Compound; Symmetry; experimental value; Theory; Remark; Result
MgSn2As2; Cmc21; -; DFT (PBEsol); -; "ρ 5.667 g/cc; nearest-neighbor distance averaged over all atoms 2.771 Å; a-axis length 4.399 Å; cell parameter along the b axis 16.20 Å; unit cell dimension c 6.771 Å; mean radius of the first coordination shell around the arsenic site 2.916 Å"
Ti3N; R-3c; -; DFT (r2SCAN); -; "ρ 4.754 g/cc; nearest-neighbor distance averaged over all atoms 2.067 Å; a-axis length 5.132 Å; unit cell dimension c 14.48 Å; average distance from the N site to its 6 nearest neighbors 2.067 Å"
half-Heusler NbRhSn; -; density 9.06 g/cm³ (AgAsMg type, powder, X-ray density), a = 6.132 Å (MgAgAs type); DFT (r2SCAN); -; "ρ 8.899 g/cc; nearest-neighbor distance averaged over all atoms 2.671 Å; a-axis length 6.169 Å; average distance from the Nb site to its 4 nearest neighbors 2.671 Å"
W2Nb2Te5Se3; Pm; -; rVV10; -; "ρ 7.749 g/cc; nearest-neighbor distance averaged over all atoms 2.688 Å; a-axis length 6.201 Å; cell parameter along the b axis 3.577 Å; unit cell dimension c 13.80 Å; interaxial angle β in the conventional cell 91.50 °"
InSnZr2; No. 123; -; DFT (r2SCAN); -; "ρ 7.817 g/cc; nearest-neighbor distance averaged over all atoms 3.130 Å; a-axis length 3.177 Å; unit cell dimension c 8.757 Å; average distance from the Sn site to its 12 nearest neighbors 3.141 Å"
YScF6; Fm-3m; -; hybrid DFT (HSE06); -; "ρ 2.785 g/cc; nearest-neighbor distance averaged over all atoms 2.042 Å; a-axis length 8.393 Å; average distance from the Sc site to its 6 nearest neighbors 2.024 Å"
CsNbO3; P4mm; -; hybrid DFT (HSE06); -; "ρ 5.031 g/cc; nearest-neighbor distance averaged over all atoms 2.108 Å; a-axis length 3.811 Å; unit cell dimension c 6.221 Å; average distance from the Cs site to its 8 nearest neighbors 3.098 Å"
AuKS; No. 63; a = 6.304, b = 7.85, c = 6.52 Å (diffraction, on the paper's own axes); DFT (r2SCAN); -; "ρ 5.380 g/cc; nearest-neighbor distance averaged over all atoms 2.617 Å; a-axis length 6.320 Å; cell parameter along the b axis 7.848 Å; unit cell dimension c 6.674 Å; average distance from the K site to its 13 nearest neighbors 3.560 Å"
ordered Mo0.5W0.5Se3; No. 85; -; hybrid DFT (HSE06); -; "ρ 5.026 g/cc; nearest-neighbor distance averaged over all atoms 2.336 Å; a-axis length 6.136 Å; unit cell dimension c 13.23 Å; mean radius of the first coordination shell around the selenium site 2.410 Å"
InTi3; No. 123; -; DFT (r2SCAN); -; "ρ 5.868 g/cc; nearest-neighbor distance averaged over all atoms 2.900 Å; a-axis length 2.910 Å; unit cell dimension c 8.638 Å; average distance from the Ti site to its 14 nearest neighbors 3.106 Å"
ZrWB4; Immm; -; DFT (PBEsol); -; "ρ 9.516 g/cc; nearest-neighbor distance averaged over all atoms 1.997 Å; a-axis length 3.110 Å; cell parameter along the b axis 5.350 Å; unit cell dimension c 6.676 Å; average distance from the Zr site to its 12 nearest neighbors 2.448 Å"
AgCa3Sn2; No. 123; -; DFT (r2SCAN); -; "ρ 4.768 g/cc; nearest-neighbor distance averaged over all atoms 3.260 Å; a-axis length 3.625 Å; unit cell dimension c 12.34 Å; average distance from the Ag site to its 8 nearest neighbors 3.200 Å"
AlRh; No. 10; AlRh (Pm-3m): density 8.1 g/cm³ (X-ray); DFT (r2SCAN); -; "ρ 7.835 g/cc; nearest-neighbor distance averaged over all atoms 2.549 Å; a-axis length 4.251 Å; cell parameter along the b axis 2.886 Å; unit cell dimension c 6.733 Å; interaxial angle β in the conventional cell 91.25 °"
C5Sn3; No. 215; -; DFT (r2SCAN); -; "ρ 6.655 g/cc; nearest-neighbor distance averaged over all atoms 1.862 Å; a-axis length 4.700 Å; mean nearest-neighbour (NN) distance of carbon for a coordination number of 4 1.978 Å; mean nearest-neighbour (NN) distance of tin for a coordination number of 4 2.185 Å"
Al3HfIr3Mg3Ti2; No. 44; -; DFT (r2SCAN); -; "ρ 8.999 g/cc; nearest-neighbor distance averaged over all atoms 2.682 Å; a-axis length 4.437 Å; cell parameter along the b axis 13.30 Å; unit cell dimension c 6.284 Å; mean nearest-neighbour (NN) distance of titanium for a coordination number of 8 2.692 Å"
Ba2Mg2OP2; No. 139; -; DFT (PBEsol); -; "ρ 4.345 g/cc; nearest-neighbor distance averaged over all atoms 2.506 Å; a-axis length 4.308 Å; unit cell dimension c 16.53 Å; average distance from the Mg site to its 2 nearest neighbors 2.154 Å"
AgSbSn2; No. 160; -; DFT (r2SCAN); -; "ρ 7.218 g/cc; nearest-neighbor distance averaged over all atoms 2.922 Å; a-axis length 4.294 Å; unit cell dimension c 20.19 Å; average distance from the Ag site to its 6 nearest neighbors 2.885 Å"
CdHg2Te5Zn2; No. 44; -; DFT (r2SCAN); -; "ρ 6.538 g/cc; nearest-neighbor distance averaged over all atoms 2.750 Å; a-axis length 4.504 Å; cell parameter along the b axis 4.508 Å; unit cell dimension c 32.09 Å; average distance from the Te site to its 4 nearest neighbors 2.768 Å"
Ru3Zn; No. 47; -; DFT (r2SCAN); doubtful: two programs disagree under PBEsol; ρ 11.35 g/cc
AgAlCd2Se4; No. 121; -; DFT (r2SCAN); -; "ρ 5.253 g/cc; nearest-neighbor distance averaged over all atoms 2.496 Å; a-axis length 6.075 Å; unit cell dimension c 11.57 Å; average distance from the Al site to its 4 nearest neighbors 2.399 Å"
As3Li4PZn4; No. 8; -; hybrid DFT (HSE06); -; "ρ 4.595 g/cc; nearest-neighbor distance averaged over all atoms 2.529 Å; a-axis length 15.18 Å; cell parameter along the b axis 4.121 Å; unit cell dimension c 7.137 Å; interaxial angle β in the conventional cell 118.0 °"
F6GeLi2; No. 162; -; DFT (r2SCAN); -; "ρ 3.876 g/cc; nearest-neighbor distance averaged over all atoms 1.855 Å; a-axis length 4.776 Å; unit cell dimension c 4.348 Å; average distance from the Ge site to its 6 nearest neighbors 1.814 Å"
AlAs3BiGa; No. 20; -; DFT (r2SCAN); -; "ρ 5.471 g/cc; nearest-neighbor distance averaged over all atoms 2.531 Å; a-axis length 6.110 Å; cell parameter along the b axis 17.61 Å; unit cell dimension c 5.987 Å; average distance from the Bi site to its 4 nearest neighbors 2.852 Å"
O4SnZr; No. 65; -; DFT (r2SCAN); -; "ρ 6.056 g/cc; nearest-neighbor distance averaged over all atoms 2.074 Å; a-axis length 6.799 Å; cell parameter along the b axis 6.866 Å; unit cell dimension c 3.218 Å; average distance from the Zr site to its 6 nearest neighbors 2.098 Å"
HfMoNi6; No. 187; -; DFT (r2SCAN); -; "ρ 10.80 g/cc; nearest-neighbor distance averaged over all atoms 2.501 Å; a-axis length 5.109 Å; unit cell dimension c 4.263 Å; average distance from the Mo site to its 12 nearest neighbors 2.575 Å"
NiPdZn5; P4/mmm; -; DFT (r2SCAN); -; "ρ 8.215 g/cc; nearest-neighbor distance averaged over all atoms 2.486 Å; average distance from the Pd site to its 12 nearest neighbors 2.731 Å"
AlLa3S; No. 221; -; DFT (r2SCAN); -; "ρ 4.782 g/cc; nearest-neighbor distance averaged over all atoms 2.971 Å; a-axis length 5.487 Å; average distance from the S site to its 6 nearest neighbors 2.743 Å"
NaAlS2; P-3m1; -; DFT (r2SCAN); -; "ρ 2.654 g/cc; nearest-neighbor distance averaged over all atoms 2.535 Å; a-axis length 3.537 Å; unit cell dimension c 6.589 Å; average distance from the Al site to its 6 nearest neighbors 2.435 Å"
S3Se3Te2Ti4; No. 156; -; rVV10; -; "ρ 4.660 g/cc; nearest-neighbor distance averaged over all atoms 2.546 Å; a-axis length 3.576 Å; unit cell dimension c 25.09 Å; average distance from the Ti site to its 6 nearest neighbors 2.589 Å"
GeZr; No. 225; -; DFT (r2SCAN); -; "ρ 6.647 g/cc; nearest-neighbor distance averaged over all atoms 2.735 Å; a-axis length 5.471 Å; average distance from the Ge site to its 6 nearest neighbors 2.735 Å"
SrNiZnAl2; I4mm; -; DFT (r2SCAN); -; "ρ 4.590 g/cc; nearest-neighbor distance averaged over all atoms 2.600 Å; a-axis length 4.194 Å; unit cell dimension c 10.93 Å; average distance from the Ni site to its 5 nearest neighbors 2.450 Å"
Ge2S2SeTe; No. 8; -; rVV10; -; "ρ 3.857 g/cc; nearest-neighbor distance averaged over all atoms 2.368 Å; a-axis length 11.06 Å; cell parameter along the b axis 6.178 Å; unit cell dimension c 6.160 Å; interaxial angle β in the conventional cell 121.7 °"